{"formula": "huntite-type GdFe₃(BO₃)₄", "xc": "rev-vdW-DF2", "V/N [Å3/atom]": 10.1, "measured": "volume = 9.87 Å³/atom (297 K, diffraction)"}
{"formula": "rhombohedral perovskite LaAlO₃", "xc": "r2SCAN", "V/N [Å3/atom]": 10.9, "measured": "volume = 11.05 Å³/atom (diffraction)"}